First-principles data

r²SCAN predicts that Hf27BC26 (space group Fm-3m) (no spin) has a cell volume per atom of 12.5 Å3/atom.
the study of a defect (r2SCAN, against HSE06's band edges, with one trapped carrier's self-interaction removed) gives interstitial Be in Zn2TiO4 (space group Imma) a defect formation enthalpy at mid-gap EF under the growth conditions most favourable to the defect of -0.14 eV and an interstitial E_f at EF = Eg/2 (elemental chemical potential) of -2.82 eV.
r²SCAN gives orthorhombic DyMg₂In₃ (space group Cmmm, #65) a formation energy from the elements of -0.38 eV/atom.
r²SCAN gives an orthorhombic LaMg₂Ni(1 1 2) slab (space group Cmcm, #63) (non-spin-polarized) a vacuum work function of 3.38 eV.
r²SCAN predicts that a neutral In vacancy in orthorhombic La₃InTe₆ (space group P2₁2₁2, #18) has a net moment change per monovacancy (ΔM_vac) of 1 μ_B.
r²SCAN predicts that hexagonal Tb₄TeS₃ (space group P6₃/mmc, #194) has a formation energy from the elements of -2.12 eV/atom.
r²SCAN predicts that a tetragonal Ag₇CuTa₄Nb₄O₂₄(1 0 0) slab (space group I4mm, #107) (remark: may be polar) has a surface energy σ of 0.96 J m-2.
r2SCAN+rVV10 gives CuHg2AlSe4 (space group I-4) a ρ_calc of 6.75 g/cc, a formation energy with respect to competing phases of 7 meV/atom and a cohesive energy of 3.00 eV/atom.
r²SCAN predicts that Ca3Pt2Ga (space group Fd-3m) has an elongation of the equilibrium crystal shape of 1, an equilibrium crystal shape (ECS) flatness of 1, a Wulff area ratio A_{hkl}/A_total for the dominant form of 51 %, a weighted surface energy γ̄ (Wulff shape) of 0.577 J m-2, an E_f of a 5 nm nanoparticle of -0.633 eV/atom and an equilibrium crystal shape (ECS) sphericity Ψ of 0.91.
r²SCAN gives Lu16V15O60(PO4) (space group I-4m2) a ρ_calc of 6.31 g/cc, a formation energy with respect to competing phases of 1 meV/atom and a cohesive energy of 6.63 eV/atom.
PBEsol predicts that the (310) surface of Ni5B2 (space group C2/c) (no spin) has a vacuum work function of 5.18 eV.
r²SCAN predicts that rhombohedral Ru₅ZnSi₄ (space group R3̄m, #166) has a net magnetic moment μ of 0.00 Bohr magnetons per atom.
the study of a defect (r2SCAN, against HSE06's band edges, with one trapped carrier's self-interaction removed) gives a substitutional Al impurity at the Ti site in tetragonal Sr₄Ti₃O₁₀ (space group I4/mmm, #139) a defect formation enthalpy at mid-gap EF under the growth conditions most favourable to the defect of -0.21 eV.
r²SCAN gives triclinic KSr₂Si₃O₈(OH) (space group P1̄, #2) a net magnetic moment μ of 0.00 Bohr magnetons per atom.
r²SCAN predicts that a neutral Si vacancy in tetragonal Pd₇InSi₂ (space group I4/mmm, #139) has a net moment change per monovacancy (ΔM_vac) of 0.00 μ_B.
DD-r2SCANH with spin-orbit coupling predicts that orthorhombic KLaSi(CN₂)₄ (space group P2₁2₁2, #18) has a calculated bandgap of 6.85 eV.
r²SCAN gives tetragonal Cr₂TaO₆ (space group P4₂/mnm, #136) a ρ_calc of 6.81 g/cc, a formation energy with respect to competing phases of 10 meV/atom, a cohesive energy of 6.16 eV/atom and an electronic DOS g(EF) of 0.22 per eV per atom.
r2SCAN+rVV10 gives a neutral Ag vacancy in orthorhombic Cs₂Ag₂ZrTe₄ (space group C222, #21) a net moment change per monovacancy (ΔM_vac) of 0.00 μ_B.
HSE06 gives triclinic PrTi₆Sb₇O₂₄ (space group P1, #1) (remark: or more, without spin-orbit coupling) an effective mass m* of electrons along the axis of largest mass from the HSE06 hybrid functional of 50 m₀.
r²SCAN predicts that monoclinic Ba₂NbN₃ (space group C2/c, #15) has a bulk elastic modulus of 67 GPa.
HSE06 with spin-orbit coupling where it matters, at 300 K gives arsenopyrite-type RuSbTe (space group P2₁/c, #14) a HSE06 hole DOS mass of 0.95 m₀.
GW (G0W0@r2SCAN) predicts that P4S6 (space group P21/c) has a calculated bandgap of 3.61 eV.
r2SCANh predicts that cubic AuBi₂ (space group Pa3̄, #205) has a ρ_calc of 12.15 g/cc and a formation energy with respect to competing phases of 10 meV/atom.
r²SCAN predicts that orthorhombic CaZr₃O (space group Cmcm, #63) has a formation energy from the elements of -1.00 eV/atom.
r²SCAN gives Hf3GaC2 (space group P63/mmc) a shear modulus G of 130 GPa and an E of 311 GPa.
BEEF-vdW, on RPBE's structures predicts that the (001) surface of NiCu2H (space group P4/nmm) has a BEEF-vdW-computed energy of adsorption for OH of 0.53 eV, an E_ads(Cl) from BEEF-vdW of -0.39 eV and a difference in adsorption energies (Cl minus OH) at the BEEF-vdW level of -0.92 eV.
r2SCAN+rVV10 predicts that orthorhombic Ti₃O₃N₂ (space group Cmcm, #63) has a bulk elastic modulus of 202 GPa.
r2SCAN+rVV10 predicts that a hexagonal La₄Pt₃Te(0001) slab (space group P6₃/mmc, #194) has a vacuum work function of 4.76 eV.
r²SCAN predicts that YFe4Ge2 (space group Pnnm) has an elongation of the equilibrium crystal shape of 1.09, an equilibrium crystal shape (ECS) flatness of 1.02, a Wulff area ratio A_{hkl}/A_total for the dominant form of 28 %, a weighted surface energy γ̄ (Wulff shape) of 1.70 J m-2, an E_f of a 5 nm nanoparticle of -0.099 eV/atom and an equilibrium crystal shape (ECS) sphericity Ψ of 0.96.
HSEsol predicts that trigonal K₇AgCa₈Bi₈Cl₄₈ (space group P3̄, #147) has a calculated bandgap of 4.74 eV.
Experimentally, Sn4Se3S (alloy, Pnma) has a band gap of 0.94 eV (300 K). HSE06 gives rhombohedral Sn₄Se₃S (space group R3m, #160) a calculated bandgap of 0.60 eV.
r2SCAN, against HSE06's band edges predicts that a substitutional As impurity at the La site in monoclinic La₂O₂(O₂) (space group C2/m, #12) has a donor level below the CBM of 3.32 eV and an ionisation energy of the defect's deepest level with respect to the closer band edge of 1.96 eV.